First-principles data

cubic TaC, wavelength: 633, thickness: 10
functional: r²SCAN, from the optical spectrum
Drude plasma energy ħω_p: 8.44 eV
lab value: plasma energy 7.9 eV (fit to optical phase data)

Mg30ZnMnO32 (P4/mmm)
functional: Boltzmann equation in r²SCAN+U
mean fractional linewidth ⟨Γ/ω⟩ at T = 300 K from the r2SCAN+U phonon Boltzmann equation: 0.87 %